First-principles data

HfNi2 in I4/mmm by PBE => average volume per atom 14 Å³/atom; vs measured: HfNi2 (Fd-3m): volume 13.72 Å³/atom (diffraction)
ZnCdSrAs2 in #156, +2% biaxial strain parallel to (0001) by r2SCAN+D4 (remark: without LO-TO splitting) => highest phonon wavenumber at q = 0 (without LO–TO splitting) 182 cm-1
KI in Fm-3m by PET-MAD-S 1.6 (machine-learned potential) => average volume per atom 44 Å³/atom; vs measured: volume 43.78 Å³/atom (diffraction)
wurtzite cadmium selenide in #186, +2.25% shear, axes [11-20] and [1-100] by PBEsol => strain energy per atom 0.764 meV atom⁻¹, τ 0.294 GPa
Li4Mn3NiO8 in R-3m by PET-OMat-S (machine-learned potential) (remark: not the ground state; without LO-TO splitting) => highest phonon wavenumber at q = 0 (without LO–TO splitting) 554 cm-1
YAlO3 in R-3c, +1.5% biaxial strain in the (0001) plane by HSE06@PBE => calculated smallest direct gap 6.867 eV
GaAlCu2O4 in #162 by PBE+D3 (remark: doubtful: it includes the strain energy of another functional's geometry) => total energy with respect to the P-3m1-ordered phase -4.282 meV atom⁻¹
beta-TaNO in P21/c, -2.4% uniaxial strain along [001] by HSE06@PBE => calculated smallest direct gap 3.332 eV; vs measured: unstrained TaNO (P21/c): smallest direct gap 2.67 eV (powder, optical)